DFT results

HgSnN2 (space group R3m) by PET-MAD-S 1.6 (machine-learned potential) (remark: without LO-TO splitting) → maximum zone-center phonon frequency (no LO-TO splitting) 630 1/cm
Er2Ti2Ni15 (space group No. 166) by GGA-PBE → a 8.277 Å, cell parameter along the c axis 12.31 Å
reidite (ZrSiO4) (space group I41/a) by PET-OMat-S (machine-learned potential) → atomic volume 10.1 A^3/atom; vs lab value: volume 9.81 Å³/atom (diffraction)
CsVBr3 (space group No. 194), without spin polarization by GGA-PBE (remark: doubtful: it includes the strain energy of another functional's geometry) → energy difference E − EFM (reference initialized as FM) 1295 meV per V atom
HfZrNb2O8 (space group No. 6) by GGA-PBE → heat of formation -2.92 eV atom⁻¹
vacancy-ordered double perovskite Rb2SnCl6 (space group Fm-3m), -3% uniaxial strain along [110] by r²SCAN (remark: doubtful) → hole eff. mass (directional harmonic avg.) 1.453 m_0
BiGaSe2Te (space group No. 156), P = 1.5 GPa by LDA → atomic volume 24.4 A^3/atom
ordered In0.5Ga0.5Se, 2D form by PET-OMAD-S+D3(BJ) (machine-learned potential) (remark: without LO-TO splitting) → maximum zone-center phonon frequency (no LO-TO splitting) 270 1/cm